First-principles data

CuAu2Pd2Co (Pm, monoclinic), under biaxial strain of +2% in the (001) plane by PBE (remark: doubtful) → DOS within ~0.2 eV of EF 0.872 states/eV per atom
AlTiSm2O6 (P4/mmm, tetragonal), 4.5 GPa by PET-OMat-S (machine-learned potential) → mean atomic volume 11.0 Å^3/atom
SnBi (Fm-3m, cubic), uniaxially strained by -1% along [110] by RPBE (remark: doubtful: the k-mesh, or the interpolation on it, may be too coarse) → DOS within ~0.2 eV of EF 0.635 states/eV per atom, average Fermi velocity 12.39 10⁵ m/s
Ru2WTi (P4/mmm, tetragonal) by PBEsol → formation energy -0.27 eV/atom
Al2SeS (P-6m2), P-6m2 order with 0% unlike pairs by r2SCAN+D3(BJ) → formation energy -0.92 eV/atom
YSc4N5 (R-3m) by PET-OMAD-S (machine-learned potential) (remark: without LO-TO splitting) → ω_max(Γ) 644 cm-1
ZnCdO2 (P3m1, trigonal) by HSEsol → computed band gap Eg 1.37 eV
Ag5PS4Cl2 (Amm2) by PET-OMat-S (machine-learned potential) → mean atomic volume 22.1 Å^3/atom [expt.: volume 21.53 Å³/atom (diffraction)]
α-quartz SiO2 (P3121), +2.25% biaxial strain in the (0001) plane by LDA (remark: without LO-TO splitting) → ω_max(Γ) 1109 cm-1 [expt.: unstrained SiO2 (P3221): highest zone-centre phonon 1157 cm⁻¹ (1.5 K, infrared reflectivity fit)]
Si2GeSn (Pmm2, orthorhombic), under biaxial strain of +2% in the (001) plane by r²SCAN → mean atomic volume 24.7 Å^3/atom
Nb3W (P4/mmm, tetragonal), under biaxial strain of +1.6% in the (100) plane, other dimensions fixed by PBEsol → lowest zone-center optical phonon frequency (negative if imaginary) 141.8 cm-1
LaPt4In (F-43m), -1% biaxial strain in the (001) plane by MACE-MPA-0 (machine-learned potential) → mean atomic volume 19.2 Å^3/atom